Calculated properties

formula	space group	system	method	remark	theoretical band gap [eV]	measured
CoRuCu16	C2/m	-	DFT-PBEsol	-	0.00	-
Ca4Ir2PdPtN4	Fmmm	-	DFT-PBEsol	-	0.00	-
cobalt chloride (CoCl2)	P-3m1	-	QSGW	-	7.70	CoCl2 (R-3m): optical gap 3.35 eV (single crystal, charge-transfer absorption edge)
PtSeO4	Cmcm	-	evGW@r2SCAN	-	1.57	-
In3PAs2	Pm	Pm order with 50% unlike pairs	BLYP	-	0.00	In3PAs2 (alloy, F-43m): band gap 0.7 eV (0 K, transmission edge and photoluminescence)
CsH3Cd2S2O10	C2/m	-	r2SCANh	-	4.87	-
SrPd5	F-43m	-	MS-PBEl	-	0.00	-
CaAgZnSi2	F222	I-4m2 order	AM05	-	0.00	-
Sb2S2Te	I4/mmm	-	r2SCAN+rVV10	-	0.00	-
Pt3In	I4/mmm	-	HSE03	-	0.00	Pt3In (Cu3Au type, Pm-3m): band gap 0 eV (a metal, no gap)
C5H12N2S	P21/c	at 2 GPa	HSE06+D3(BJ)	-	5.13	-
Pb2CdBi2	I4/mmm	-	hybrid DFT (HSE06)	doubtful: it relaxed to a cell whose proportions differ from the given one's by over 8%	0.00	-
Ga2AlPSe3	Cm	on the lattice of Ga2AlAsSe3	WC	-	0.22	-
Ni5Cu3	Cmmm	-	MS-B86bl	-	0.00	-
Y3Cu2Au	P4/mmm	-	HSEsol	-	0.00	-
Ti8Ir	I4/mmm	-	DFT (LDA)	-	0.00	-
TaCoNi2Si5	Imm2	-	DFT-PBEsol	-	0.00	-
La4BiS7	P-4m2	-	HISS	-	0.00	-
Hf2ZrCo3	P4/mmm	-	DFT (LDA)	-	0.00	-
BaCuZn3	Pm-3m	on the lattice of BaPtZn3	DFT (r2SCAN)	-	0.00	-
Rb3NaAu2Sb2	Pm	-	hybrid DFT (HSE06)	-	1.29	-
As2Te5	C2/m	-	HSE06+D3(BJ)	-	0.00	-
bismuth oxysulfide (Bi2O2S)	Pnnm	at 1.5 GPa	hybrid DFT (HSE06)	doubtful: the cell's symmetry or starting geometry may have kept it from a lower structure	1.57	-
rhombohedral boron nitride	-	at 4.5 GPa	DFT (LDA)	-	3.78	BN (3-layer polytype, R3m) at ambient pressure: optical gap 5.95 eV (8 K, micro-photoluminescence)
CoRhAl5	R3m	-	DFT-PBEsol	-	0.00	-
CuZnP2O7	C2/m	-	hybrid DFT (HSE06)	not the ground state	3.35	-
Zr4N3	R-3m	-	r2SCAN-L	-	0.00	-
Mg2CdHgSe4	I-42m	-	DFT (LDA)	-	1.09	-
CsHfSb	P4/nmm	-	DFT-PBEsol	-	0.00	-
CaCrH6	R-3	-	DFT (LDA)	-	0.00	-
SbNi2GaO6	R3	-	SCAN+rVV10	-	1.57	-
Ga6PAs5	C2	+3% uniaxial strain along [100]	DFT-PBEsol	-	0.44	-